PET-OMat-S+D3(BJ) (machine-learned potential) predicts that ZrSiC2 [P3m1] (at 2.5 GPa) has a minimum optical phonon frequency ω_min at the Γ point (imaginary modes negative) of 147.4 1/cm.

rVV10 gives Hf3CuAl3Si2 [P-62m] a calculated Eg of 0.00 eV.

PET-OMAD-S (machine-learned potential) gives TaMo2AlB8 [P6/mmm] (remark: without LO-TO splitting) a highest optical phonon frequency at Γ of 877 1/cm.

hybrid DFT (HSE06) gives NbNiGe [P63mc] (using the ZrNiGe cell parameters) a calculated Eg of 0.00 eV.

DFT (PBEsol) predicts that CaY2Cu [P4/mmm] has an electronic density of states near the Fermi level (within about 0.2 eV) of 1.273 states/eV per atom, a mean Fermi velocity ⟨vF⟩ of 2.187 10⁵ m/s, a shear modulus (VRH average) of 20.16 GPa, a modulus of elasticity (Hill average) of 51.93 GPa, a single-crystal elastic constant C11 of 78.01 GPa and a single-crystal elastic constant C12 of 21.68 GPa.

MACE-MPA-0 (machine-learned potential) gives BaZn2PtAu [I4mm] (remark: without LO-TO splitting) a highest optical phonon frequency at Γ of 155 1/cm.

Measurements on RhSn2 (I4/mcm) find a volume of 19.37 Å³/atom (diffraction). DFT (LDA) predicts that RhSn2 [I4/mcm] has a mean atomic volume of 19.0 Å³ per atom.

DFT (PBEsol) predicts that Rb2CsKAg4S4 [C2/m] (remark: without LO-TO splitting) has a highest optical phonon frequency at Γ of 280 1/cm.

r2SCAN+D3(BJ) predicts that SnPtS2Se2 [C2/m] has a minimum optical phonon frequency ω_min at the Γ point (imaginary modes negative) of 87.39 1/cm.

DFT (r2SCAN) predicts that ZnPb2HgS4 [P-42m] (using the ZnCd2HgS4 cell parameters) (remark: without LO-TO splitting) has a highest optical phonon frequency at Γ of 369 1/cm.

DFT (LDA) gives Ti2GaB6 [R-3m] (remark: doubtful: it includes the strain energy of another functional's geometry) a formation energy per atom of -0.53 eV atom⁻¹.

SevenNet-0 (machine-learned potential) gives Cu2Zn3O5 [R3m] a shear modulus (VRH average) of 26.18 GPa, a modulus of elasticity (Hill average) of 73.49 GPa, a single-crystal elastic constant C11 of 182.3 GPa, a single-crystal elastic constant C12 of 116.4 GPa, a single-crystal elastic constant C13 of 92.35 GPa and a single-crystal elastic constant C33 of 177.6 GPa.